intermetallic MgNbGa2 (P4/mmm, no. 123) | PET-OMAD-S (machine-learned potential) | C44 75.22 GPa | Poisson's ratio (Voigt–Reuss–Hill average) 0.254 | isotropic aggregate VP 5.164 km/s | transverse elastic wave velocity in the polycrystal 2.967 km/s | θD from elastic constants 388.2 K
ordered In0.5Al0.5P0.5Sb0.5 (Pmc21, no. 26) | HISS+SOC | bulk modulus 68 GPa
ZnN6 (zinc nitride) (C2, no. 5) | optB88-vdW | directional harmonic mean hole mass ⟨1/mh*⟩⁻¹ 1.862 m0
intermetallic In3Sc2Au2Zn (P-4m2, no. 115) | PBEsol | mean atomic volume 19.3 Å³/atom
Ga4N3As (Cm, no. 8) | HSE06 | mean atomic volume 13.9 Å³/atom
InGa4PAs4 (R3m), at 1 GPa | HSE06 | ΔV/V -1.361 %
ordered FrCs0.5K1.5I3 (C2/m, no. 12) | r2SCAN | frequency of the lowest Γ-point optical mode (negative values denote imaginary frequencies) 29.28 cm-1 | ⟨ε∞⟩ 2.723 | zero-frequency electronic refractive index (directional average) 1.650
intermetallic TiIrRhPt (Pmmm, no. 47) | PBEsol | mean atomic volume 14.1 Å³/atom
ordered CdSi0.5Ge0.5P2 (I-4, no. 82) | PBEsol | isotropic aggregate VP 5.468 km/s | transverse elastic wave velocity in the polycrystal 2.985 km/s | θD from elastic constants 356.2 K
chalcopyrite magnesium germanium arsenide, pressure: 3 GPa | PET-OMat-S+D3(BJ) (machine-learned potential) | frequency of the lowest Γ-point optical mode (negative values denote imaginary frequencies) 49.84 cm-1
ordered SnS0.2Se0.6Te0.2 (R3m, no. 160), +1.5% strain along the [0001] axis, no transverse cell relaxation | PBEsol | elastic strain energy 1.344 meV per atom | uniaxial tensile stress (negative in compression) 1.107 GPa
Zr4CN (Cmmm, no. 65), (010) biaxial strain, ε = -1% | HSEsol | density of electronic states g(E) within roughly 0.2 eV on either side of the Fermi level 0.440 states/eV per atom | elastic strain energy 4.351 meV per atom | average in-plane stress (σxx + σyy)/2 (tensile > 0) -4.410 GPa
Zr2N2S (I4/mmm) | r2SCAN (remark: doubtful) | mean atomic volume 20.6 Å³/atom; vs lab value: Zr2N2S (P-3m1): volume = 14.43 Å³/atom (diffraction)
AlWN3 (aluminum tungsten nitride) (Ama2, no. 40) | PET-OMAD-S (machine-learned potential) | frequency of the lowest Γ-point optical mode (negative values denote imaginary frequencies) 54.79 cm-1
Ba4SrAu2O8 (barium strontium gold oxide) (I4/mmm, no. 139) | GW (G₀W₀@r2SCAN) | calculated electronic band gap 3.02 eV
Rb2NaInBr4 (rubidium sodium indium bromide) (P2/m, no. 10) | optB88-vdW | mean atomic volume 36.4 Å³/atom